Compound, Symmetry, System, Functional, Result, experimental value
V2RhGa, "I4/mmm, no. 139", "zinc on the gallium site, 1 out of 8", r2SCAN, unit cell dimension a 4.127 Å; c 12.58 Å; average bond length at the dopant site (14 nearest neighbors) 2.774 Å; ΔV_atom/V_atom -0.118 %, -
Bi3InTe6, "Cmc2_1, no. 36", "tin on the bismuth site (site 1 of 2), 1 out of 12", r2SCAN, unit cell dimension a 12.61 Å; length of lattice vector b 15.89 Å; c 7.362 Å; average bond length at the dopant site (7 nearest neighbors) 3.277 Å; ΔV_atom/V_atom 0.819 %, -
In5AlSb6, "P3m1, no. 156", -, r2SCAN, unit cell dimension a 4.588 Å; c 22.49 Å, -
Hg2ZnS3, "C2, no. 5", "gold on the mercury site, 1 out of 8", r2SCAN, unit cell dimension a 6.338 Å; length of lattice vector b 4.534 Å; c 9.376 Å; average bond length at the dopant site (2 nearest neighbors) 2.365 Å; ΔV_atom/V_atom -1.980 %, -
RhNiP, "P4/nmm, no. 129", -, r2SCAN, unit cell dimension a 3.491 Å; c 5.831 Å, -
Cs2PdH2, "I4/mmm, no. 139", -, r2SCAN, unit cell dimension a 4.496 Å; c 13.36 Å, -
gallium(II) sulfide, "Pnnm, no. 58", "selenium on the sulfur site, 1 out of 16", r2SCAN, unit cell dimension a 5.505 Å; length of lattice vector b 9.143 Å; c 3.664 Å; average bond length at the dopant site (3 nearest neighbors) 2.433 Å; ΔV_atom/V_atom 0.981 %, -
TaW, "Fd-3m, no. 227", -, r2SCAN, unit cell dimension a 6.448 Å; theoretical density 18.07 g/cc; mean nearest-neighbour distance 2.792 Å; separation of the closest pair of atoms 2.792 Å, -
potassium bichromate, "C2/c, no. 15", "sulfur on the chromium site, 1 out of 8", HSE06, unit cell dimension a 13.20 Å; length of lattice vector b 7.498 Å; c 7.487 Å; average bond length at the dopant site (4 nearest neighbors) 1.483 Å; ΔV_atom/V_atom -0.773 %, -
Sc2CrIr5B2, P4/mbm, "Mo substituting for Cr, 1 in 4", r2SCAN, unit cell dimension a 9.344 Å; c 3.098 Å; average bond length at the dopant site (8 nearest neighbors) 2.636 Å; ΔV_atom/V_atom 0.960 %, -
Sc3CoGa3Ge2, "P31m, no. 157", -, r2SCAN, unit cell dimension a 6.633 Å; c 3.941 Å, -
Ir3Co4, R3m, -, PBEsol, unit cell dimension a 2.623 Å; c 43.23 Å, -
ZrNb2VN4, "Imm2, no. 44", -, r2SCAN, unit cell dimension a 2.986 Å; length of lattice vector b 10.92 Å; c 5.150 Å; theoretical density 7.590 g/cc; mean nearest-neighbour distance 2.166 Å; separation of the closest pair of atoms 2.150 Å, -
TaRu3Co2Al4, "Amm2, no. 38", -, PBEsol, unit cell dimension a 3.033 Å; length of lattice vector b 4.179 Å; c 20.60 Å, -
PdAu6, "P4/mmm, no. 123", -, r2SCAN, unit cell dimension a 4.008 Å; c 8.055 Å; theoretical density 16.53 g/cc; mean nearest-neighbour distance 2.806 Å; average distance from Au to its 8 nearest neighbors 2.835 Å, -
Sc8Bi3AsTe4, "R-3m, no. 166", "phosphorus on the tellurium site (site 1 of 2), 1 out of 8", r2SCAN, unit cell dimension a 8.294 Å; c 20.24 Å; average bond length at the dopant site (6 nearest neighbors) 2.758 Å; ΔV_atom/V_atom -1.645 %, -
manganese aluminum, "P4/mmm, no. 123", "antimony on the aluminum site, 1 out of 16", PBEsol, unit cell dimension a 2.728 Å; c 3.482 Å; average bond length at the dopant site (12 nearest neighbors) 2.688 Å; ΔV_atom/V_atom 1.728 %, -
MgPtIn4, I4/mcm, -, PBEsol, unit cell dimension a 6.879 Å; c 11.00 Å; theoretical density 8.659 g/cc; mean nearest-neighbour distance 2.832 Å; separation of the closest pair of atoms 2.751 Å, -
chalcopyrite silver thiogallate, "I-42d, no. 122", "copper on the gallium site, 1 out of 8", r2SCAN, unit cell dimension a 5.721 Å; c 10.43 Å; average bond length at the dopant site (4 nearest neighbors) 2.263 Å; ΔV_atom/V_atom -0.883 %, -
Au3Cu13, Amm2, "Ag substituting for Au (next to 2 Au and 10 Cu), 1 in 6", r2SCAN, unit cell dimension a 7.272 Å; length of lattice vector b 7.428 Å; c 7.504 Å; average bond length at the dopant site (12 nearest neighbors) 2.655 Å; ΔV_atom/V_atom -0.167 %, -
monoclinic sodium antimony disulfide, -, -, HSE06, "unit cell dimension a 8.274 Å; length of lattice vector b 8.388 Å; c 6.841 Å; theoretical density 3.534 g/cc; mean nearest-neighbour distance 2.564 Å; ∠(a, c) of the conventional cell 124.2 deg", "a = 8.249, b = 8.278, c = 6.851 Å (monoclinic, powder XRD, on the paper's own axes); NaSbS2 (β, NaCl type, high-temperature modification, Fm-3m): density 3.54 g/cm³ (directly measured, not X-ray density)"
Ag5Al3, "P-4m2, no. 115", "silicon on the aluminum site (next to 8 Ag and 4 Al), 1 out of 12", r2SCAN, unit cell dimension a 3.989 Å; c 8.234 Å; average bond length at the dopant site (12 nearest neighbors) 2.842 Å; ΔV_atom/V_atom 0.089 %, -
Na2GeS3, P21/c, "Ga substituting for Ge, 25% Ga", r2SCAN, unit cell dimension a 6.848 Å; length of lattice vector b 15.30 Å; c 5.810 Å; average bond length at the dopant site (4 nearest neighbors) 2.273 Å; ΔV_atom/V_atom -0.188 %, -
Y4Rh, "I-42d, no. 122", -, PBEsol, unit cell dimension a 8.485 Å; c 7.922 Å, -